First-principles data

Q: What does PET-MAD-S 1.6 (machine-learned potential) give for hexagonal ordered NaMg₀.₅Zn₀.₅ [#194] (remark: without LO-TO splitting)?
A: The maximum zone-center phonon frequency (no LO-TO splitting) is 205 cm⁻¹.

Q: What does DFT-PBEsol give for monoclinic Sn₂In₂Cu [#15] ((100) in-plane biaxial strain of -1%)?
A: The mean atomic volume is 23 Å^3/atom.

Q: What does PBE+D3(BJ) give for tetragonal WSe₃ [#130] ((001) in-plane biaxial strain of -3%)?
A: The strain-induced change in total energy is 22.00 meV/atom and the mean in-plane stress σ∥ (positive = tensile) is -4.224 GPa.

Task: estimate the DFT (LDA) result for trigonal AlGaNP [#156].
Answer: length of lattice vector a 3.455 Å, lattice parameter c 11.33 Å, crystal density 4.018 g/cm^3, average nearest-neighbour interatomic distance 2.046 Å, shortest bond length from Ga to its first coordination sphere 1.965 Å and maximum distance from Ga to its first-shell neighbors 2.316 Å

Q: What does DFT-PBEsol give for monoclinic W₃Zr₄N₇ [#12]?
A: The mean atomic volume is 11 Å^3/atom.

Q: What does AM05 give for tetragonal Co₁₁Ti₅ [#99] ((100) in-plane biaxial strain of +1.6%)?
A: The N(E) within ~0.4 eV of EF is 1.212 states/eV per atom, the spin polarization near the Fermi level is -25.36 % and the largest atomic spin magnetic moment is 0.919 Bohr magnetons.

Q: What does PET-OMat-S (machine-learned potential) give for orthorhombic TaVO₄ [#65] (uniaxial [001] strain of +2.4%)?
A: The mean atomic volume is 12 Å^3/atom.

Experiment gives GeS (Pnma) a smallest direct gap of 1.6 eV (single crystal, room-temperature absorption).
Q: What does GLLB-SC give for rhombohedral GeS [#160]?
A: The calculated minimum direct energy gap is 0.461 eV.